Calculated properties

| Formula | Symmetry | Case | Method | Volume [Å³/atom] | experimental value |
|---|---|---|---|---|---|
| delafossite RhPdO₂ | - | -2.4% axial strain in the [0001] direction | GGA-PBEsol | 11.8 | - |
| TiAu₄ | Pnma, #62 | biaxially strained by -0.75% in the (001) plane | MACE-MPA-0 (machine-learned potential) | 17.3 | - |
| Sc2GeO5 | C2/c | +2% uniaxial strain along [010] | PET-OMat-S (machine-learned potential) | 13.2 | unstrained Sc2GeO5 (C2/c): volume 12.69 Å³/atom (diffraction) |
| CaMgNiGa₂ | P4/mmm, #123 | P = 1.5 GPa | PET-MAD-S 1.6 (machine-learned potential) | 19.4 | - |